Simulation summary

DFT (r2SCAN) run on orthorhombic Cs2Te3 (Cmc21, orthorhombic), +1% uniaxial strain along [100] finished: longest distance from Cs to its first shell of neighbours = 4.144 Å, mean transverse strain = -0.273 %
DFT (r2SCAN) run on monoclinic Pd2Fe3Co2 (Cm, monoclinic), on the lattice of Mn2Fe3Co2 finished: net magnetic moment = 1.88 μB/atom
MACE-MPA-0 (machine-learned potential) run on hexagonal Hf4AlC3 (P63/mmc, hexagonal), -0.5% biaxial strain in the (11-20) plane finished: volume = 14.5 Å³/atom
rev-vdW-DF2+SOC run on tetragonal RbMnP (P4/nmm, tetragonal) (remark: doubtful: the result may owe much to the strain of another method's geometry) finished: density of states within about 0.2 eV of the Fermi level = 0.528 states/eV per atom, largest spin moment on one atom = 2.695 μB; vs measured: ordered moment = 3.87 μB (powder, for Mn, 12.5 K, neutron diffraction)
hybrid DFT (HSE06) run on monoclinic PbCuF4 (C2/m, monoclinic) (remark: doubtful: it includes the strain energy of another functional's geometry) finished: formation energy = -2.13 eV/atom
PET-MAD-S 1.6 (machine-learned potential) run on tetragonal BaV5O8 (P4/m, tetragonal) (remark: without LO-TO splitting) finished: highest zone-center phonon frequency = 628 cm-1
DFT (PBEsol) run on rhombohedral In3Al2N4Sb (R3m, rhombohedral) finished: volume = 16.4 Å³/atom
PET-OMat-S (machine-learned potential) run on triclinic ordered AgAlSTe0.5Se0.5 (P1, triclinic), P1 order with 58% unlike pairs finished: volume = 24.9 Å³/atom
PBEsol+D3(BJ) run on cubic lanthanum aluminate (Pm-3m, cubic), +1% biaxial strain in the (001) plane finished: energy relative to the unstrained cell = 2.737 meV/atom, mean in-plane stress, positive in tension = 4.080 GPa
MS-B86bl run on Fr2PdF5 (P4/mmm), +1% biaxial strain in the (001) plane, other dimensions held finished: density of states within about 0.2 eV of the Fermi level = 0.072 states/eV per atom
DFT (PBEsol) run on monoclinic Ag2InGa4 (C2/m, monoclinic) finished: volume = 19.0 Å³/atom
DFT (PBEsol) run on orthorhombic Cu3Ag2Sn (Amm2, orthorhombic) finished: volume = 14.9 Å³/atom
GW (G0W0 from r²SCAN) run on Ca3SiO (Imma), -2% uniaxial strain along [100] finished: theoretical band gap = 0.90 eV; vs measured: unstrained Ca3SiO (Imma): band gap = 0.87 eV (powder, diffuse reflectance)
MACE-MPA-0 (machine-learned potential) run on triclinic Zn3P2O8 (P-1, triclinic) finished: bulk modulus = 71 GPa
PET-OMAD-S (machine-learned potential) run on hexagonal Mg2Ag3Cd3 (P-6m2, hexagonal), -1.6% uniaxial strain along [1-100] finished: volume = 18.2 Å³/atom
r²SCAN+SOC run on orthorhombic YNi2B2 (Fddd, orthorhombic) finished: density of states within about 0.2 eV of the Fermi level = 0.503 states/eV per atom
BEEF-vdW run on orthorhombic titanium monoboride (TiB) (Pnma, orthorhombic), +4.5% uniaxial strain along [100], other dimensions held finished: density of states within about 0.2 eV of the Fermi level = 0.530 states/eV per atom, energy relative to the unstrained cell = 25.98 meV/atom, uniaxial stress, positive in tension = 16.90 GPa
MS-PBEl run on Mg2AgAl (P63/mmc) finished: density of states within about 0.2 eV of the Fermi level = 0.300 states/eV per atom
SevenNet-l3i5 (machine-learned potential) run on tetragonal Ba2IrO4 (I4/mmm, tetragonal) finished: bulk modulus = 109 GPa
DFT (PBEsol) run on YAg2Ga2 (I4/mmm), at 7.5 GPa finished: volume = 17.8 Å³/atom
PET-OMAD-S+D3(BJ) (machine-learned potential) run on orthorhombic RbHg2GaTe4 (I222, orthorhombic) (remark: doubtful: it relaxed to a cell whose proportions differ from the given one's by over 8%) finished: lowest optical phonon at the zone centre (negative if imaginary) = 10.63 cm⁻¹
PBEsol+DMFT run on rhombohedral Sc4CoCu2Ga (R-3m, rhombohedral), -1.2% biaxial strain in the (10-10) plane finished: largest lasting moment of a d shell in the paramagnet = 0.119 μB, largest instantaneous moment of a d shell = 1.424 μB, mass enhancement of the quasiparticles = 1.045
optB88-vdW run on CaBaTi2O6 (P4mm), on the lattice of CaPbTi2O6 finished: theoretical smallest direct gap = 2.414 eV
DFT (PBEsol) run on CoCu2Al4 (R-3m) finished: formation energy = -0.15 eV/atom
DFT (PBEsol) run on cubic Ba2UCuS6 (Fm-3m, cubic) finished: density = 5.512 g/cm³, mean distance to the nearest neighbour = 2.601 Å, lattice constant a = 9.748 Å, mean distance from the Cu site to its 6 nearest neighbours = 2.375 Å
PET-OMat-S (machine-learned potential) run on rhombohedral Ni2CuSn4 (R-3m, rhombohedral) finished: shear modulus (Hill average) = 38.17 GPa, Young's modulus (Hill average) = 99.81 GPa, elastic constant C11 = 130.4 GPa, elastic constant C12 = 66.35 GPa, elastic constant C13 = 59.41 GPa, elastic constant C33 = 145.9 GPa
PBE0 run on trigonal Zn3Ga3Si2TaO14 (P321, trigonal) finished: theoretical band gap = 5.17 eV
vdW-DF-C09 run on orthorhombic Ca2Ir2Al (Immm, orthorhombic) finished: density of states within about 0.2 eV of the Fermi level = 0.431 states/eV per atom
PET-OMat-S+D3(BJ) (machine-learned potential) run on monoclinic C2H6Zn (P21/c, monoclinic), at 1 GPa finished: volume = 8.7 Å³/atom; vs measured: C2H6Zn (P21/c) at ambient pressure: volume = 10.61 Å³/atom (150 K, diffraction)
DFT (r2SCAN) run on hexagonal Ta4AuC2As (P-6m2, hexagonal), +0.8% biaxial strain in the (0001) plane finished: lattice constant a = 3.286 Å, lattice constant c = 12.55 Å, density = 14.43 g/cm³, mean distance to the nearest neighbour = 2.343 Å, shortest distance from Ta to its first shell of neighbours = 2.191 Å, longest distance from Ta to its first shell of neighbours = 2.229 Å
PET-OMat-S (machine-learned potential) run on MgHg3S3Te (P3m1) finished: shear modulus (Hill average) = 14.80 GPa, Young's modulus (Hill average) = 39.92 GPa, elastic constant C11 = 63.01 GPa, elastic constant C12 = 35.32 GPa, elastic constant C13 = 31.46 GPa, elastic constant C33 = 73.28 GPa
DFT (LDA) run on VGe2 (P6222), -1% biaxial strain in the (0001) plane (remark: doubtful: the average over energy may be far from the value at the Fermi level itself, and can even change the other way) finished: density of states within about 0.2 eV of the Fermi level = 0.632 states/eV per atom